DFT results

Li2PtH4 [I4/mmm] by r²SCANh => calculated band gap 2.94 eV
TiNiZn2 [Fm-3m] by r²SCAN => calculated band gap 0.00 eV
tetragonal Li4RhH5 [I4/mmm] by r²SCAN => calculated band gap 0.00 eV
monoclinic ordered LiSr0.5Ca0.5F3 [Cm] by HSE => calculated band gap 9.47 eV
trigonal TlBeSiF7 [P3m1] by r²SCAN0 => calculated band gap 7.69 eV
monoclinic ordered CoSe0.5S1.5 [Pm] by r²SCAN => calculated band gap 0.00 eV
Zr5Fe2H12 [Cmmm] by r²SCAN => calculated band gap 0.00 eV
rock-salt SmBi by HSE (remark: 4f levels left out) => calculated band gap 0.00 eV
orthorhombic KYPb [Pnma] by HSE => calculated band gap 1.03 eV
B1 AgBr by DD-RSH-CAM with spin-orbit coupling => calculated band gap 2.90 eV; vs experimental value: band gap 2.5 eV (powder, UV-vis diffuse reflectance)
tetragonal CuInSiTe4 [I-4] by HSE => calculated band gap 1.75 eV
triclinic Cs8Co2S6Br3 [P1] by r²SCAN+rVV10 => calculated band gap 0.61 eV
orthorhombic CdAlPS [I2_12_12_1] by r²SCANh => calculated band gap 2.73 eV
tetragonal SrBeSiO4 [I-4] by HSE => calculated band gap 6.87 eV
monoclinic LiCu3Ti2O6 [C2/m] by r²SCAN => calculated band gap 1.42 eV
hexagonal TlHgF3 [P6_3mc] by HSE => calculated band gap 3.51 eV